Computed values

Task: estimate the DFT-r2SCAN result for NaBeAs [#194].
Answer: density 3.188 g/cm³, mean distance to the nearest neighbour 2.508 Å, lattice constant a 3.813 Å, lattice constant c 8.846 Å and mean distance from the As site to its 3 nearest neighbours 2.201 Å
Measurements on it find a density of 3.16 g/cm³ (Ni2In type, directly measured density) and a = 3.82, c = 8.948 Å (diffraction).

Task: estimate the DFT-PBEsol result for Li6S2Se [I4/mmm].
Answer: hole mass (harmonic mean over directions) 0.693 m_e, shear modulus (Hill average) 31.00 GPa, Young's modulus (Hill average) 73.80 GPa, elastic constant C11 81.47 GPa and elastic constant C12 17.79 GPa

Q: What does PET-OMAD-S (machine-learned potential) give for AlPtS2 [#166]?
A: The elastic constant C44 is 8.14 GPa, the Poisson's ratio (Hill average) is 0.395, the longitudinal speed of sound in a polycrystal is 4.254 km/s, the transverse speed of sound in a polycrystal is 1.772 km/s and the elastic Debye temperature is 229.8 K.

Task: estimate the r²SCAN+rVV10 result for Zn5NiO6 [#12] (shear strain of +3% between the [100] and [010] directions).
Answer: largest spin moment on one atom 1.657 μB, energy relative to the unstrained cell 2.210 meV/atom and shear stress 2.479 GPa

Task: estimate the DFT-PBEsol result for In3BAs4 [#25].
Answer: volume 24 Å³ per atom

Q: What does DFT-PBEsol give for Co4Al3Ge [#123]?
A: The volume is 11 Å³ per atom.

Task: estimate the DFT-HSE06 result for Zr2CrN [#166].
Answer: lowest optical phonon at the zone centre (negative if imaginary) 93.61 cm⁻¹

Q: What does SevenNet-l3i5 (machine-learned potential) give for ZrPbO4 [#65]?
A: The volume is 14 Å³ per atom.

Q: What does r²SCAN+rVV10 give for tetragonal FeCo?
A: The net magnetic moment is 2.4 μB per atom.
As measured, Fe0.5Co0.5 (Pm-3m) has a saturation moment per atom of 2.42 μB (magnetization).

Q: What does DFT-r2SCAN give for HfRh2Cu [#225]?
A: The density is 12.55 g/cm³, the mean distance to the nearest neighbour is 2.680 Å, the lattice constant a is 6.189 Å and the mean distance from the Hf site to its 8 nearest neighbours is 2.680 Å.

Task: estimate the DFT-PBEsol result for Pd2Ni4Zn5Cd [#139].
Answer: bulk modulus 163 GPa

Task: estimate the rev-vdW-DF2 result for Ti2Nb2Ru [#139] (remark: doubtful: it includes the strain energy of another functional's geometry).
Answer: formation energy -0.3 eV per atom

Task: estimate the DFT-r2SCAN result for BaNiBr6 [R-3m].
Answer: volume 29 Å³ per atom

Task: estimate the GAM result for YCd2AsO6 [#146].
Answer: theoretical smallest direct gap 2.147 eV

Task: estimate the SevenNet-0 (machine-learned potential) result for ordered Hf0.5Zr1.5Pd [#99] (P = 4 GPa) (remark: without LO-TO splitting).
Answer: highest zone-center phonon frequency 209 cm⁻¹

Q: What does r²SCAN+D3(BJ) give for rhombohedral MoS2 (ε_[0001] = +1%, uniaxial)?
A: The lattice constant a is 3.170 Å, the lattice constant c is 18.58 Å, the density is 4.930 g/cm³, the mean distance to the nearest neighbour is 2.401 Å, the shortest distance from Mo to its first shell of neighbours is 2.401 Å and the longest distance from Mo to its first shell of neighbours is 2.401 Å.
Measurements on unstrained MoS2 (3R, R3m) find a = 3.16, c = 18.33 Å and a density of 5.0098 g/cm³ (single crystal).

Q: What does HSE06+D3(BJ) give for Zr2SnSe5Te [#8]?
A: The theoretical band gap is 0.5 eV.

Q: What does DFT-PBEsol give for BaSnF6 [Fm-3m] (-0.8% biaxial strain in the (001) plane)?
A: The static dielectric constant is 5.

Q: What does BEEF-vdW give for LiAgAl2Te4 [#121]?
A: The highest zone-centre vibration of the computed cell is 342.9 cm⁻¹.

Task: estimate the MACE-MPA-0 (machine-learned potential) result for IrRhPt10 [I4/mmm].
Answer: shear modulus (Hill average) 66.15 GPa, Young's modulus (Hill average) 182.9 GPa, highest zone-centre vibration of the computed cell 188.0 cm⁻¹, energy of mixing from RhPt5 and IrPt5 in the P4/mmm structure -1.946 meV/atom, Poisson's ratio (Hill average) 0.382 and longitudinal speed of sound in a polycrystal 4.154 km/s

Q: What does BEEF-vdW give for SrPt2Cu3 [#191] (using the SrPt2Au3 cell parameters)?
A: The density of states within about 0.2 eV of the Fermi level is 0.403 states/eV per atom.

Q: What does DFT-HSE06 give for ZrTiHfN3 [Imm2] (on the lattice of ZrTiNbN3)?
A: The theoretical band gap is 0.0 eV.

Task: estimate the Stillinger-Weber (force field) result for Zn4SSe3 [P3m1] (at 3 GPa).
Answer: lowest optical phonon at the zone centre (negative if imaginary) 57.14 cm⁻¹

Task: estimate the DFT-HSE06 result for W4MoC4 [I4/m].
Answer: formation energy 0.2 eV per atom